Simulation summary

formula  space group  case  method  cell volume per atom [A^3/atom]  lab value
MgCdGe2O6  R3  pressure: 6 GPa  rSCAN  10.2  -
graphite (C)  P63/mmc  -  rVV10  8.9  volume = 8.82 Å³/atom (diffraction)
NbOTe  Cmmm  -  PET-OMat-S (machine-learned potential)  19.2  -
HfSnO4  P2_1/c  uniaxial strain ε = +1% along [001]  PBEsol  12.3  -
SrHfBi2Sb2  Aem2  -1.5% (100) biaxial strain  PBEsol  28.8  -
Nb5C2N3  R-3m  -  PET-MAD-S 1.6 (machine-learned potential)  11.2  -
fluorite-type platinum dialuminide  Fm-3m  -  PBEsol  17.1  volume = 17.20 Å³/atom (diffraction)
Y2PbTiO6  R32  -  MACE-MPA-0+D3(BJ) (machine-learned potential)  14.8  -
hafnium titanate  P-4m2  pressure: 5 GPa  PBEsol  10.0  -
SnMgTe2  P-6m2  pressure: 2 GPa  rev-vdW-DF2  36.4  -
LiNbO2S  Cc  +1.5% (001) biaxial strain  PBEsol  13.4  -
In2SbAs  P3m1  -  PET-OMat-S (machine-learned potential)  33.1  -
Ni2InSb  Pmn2_1  -  PBEsol  16.1  -
RhCuAl4  I422  +2% uniaxial strain along [001]  PBEsol  15.1  -
Y2Sc3N5  C2/m  -  r2SCAN  12.8  -
TaZrSi2  R-3m  +2% (0001) biaxial strain  MACE-MPA-0 (machine-learned potential)  18.3  -